PET-OMat-S+D3(BJ) (machine-learned potential) predicts that substitutional S on the Se site (next to 3 Sb) in BiSbSe₂Br₂ [P2₁/m] (1 in 8) has a substitution energy of -0.18 eV.

PW91 gives Hf4ZrTiN4 [Pm] a theoretical band gap of 0.00 eV.

PET-OMAD-S (machine-learned potential) predicts that BaGa3Au2 [P-3m1] has a volume of 21.7 Å³/atom.

DFT-PBE predicts that a slab cut parallel to the (101) plane of RuNi (about 8 Å thick ({111} on the underlying cubic axes)) has a density of states within about 0.2 eV of the Fermi level of 1.493 states/eV per atom.

PET-MAD-S 1.6 (machine-learned potential) predicts that the (111) surface of YSn₃ [Pm3̄m] (13.3 Å film) has a surface energy of 0.45 J/m2.

Experiment gives SiO2 (P42/mnm) an optical gap of 8.75 eV (single crystal, 290 K, optical absorption threshold). HSE06@PBE gives SiO₂ [C222₁] a theoretical smallest direct gap of 7.517 eV.

DFT-PBE predicts that the (110) surface of B2 PdCu [Pm-3m] (6.3 Å film) (remark: doubtful: it includes the strain energy of another functional's geometry) has a surface energy of 1.57 J/m2.

DFT-PBEsol gives a slab cut parallel to the (0001) plane of Al (about 12 Å thick, with Cu for the outermost Al) (remark: doubtful) a density of states within about 0.2 eV of the Fermi level of 0.332 states/eV per atom.

optB88-vdW predicts that a nanosheet of In₃Se₂S [Cm] (1 layer) has a theoretical smallest direct gap of 1.773 eV.

Experiment gives MgO (periclase, Fm-3m) a density of 3.56 g/cm³. DFT-PBEsol predicts that B3 MgO has a lattice constant a of 4.572 Å, a density of 2.802 g/cm³, a mean distance to the nearest neighbour of 1.980 Å and a mean distance from Mg to its 4 nearest neighbours of 1.980 Å.

DFT-PBE predicts that the neutral N self-interstitial in ZrTiN₂ [P3m1] (36-atom cell) has a density of states within about 0.4 eV of the Fermi level of 0.309 states/eV per atom.

r²SCAN+D3(BJ) gives HfZr₂S₂Se₂Te₂ [C2] a density of states within about 0.4 eV of the Fermi level of 0.070 states/eV per atom.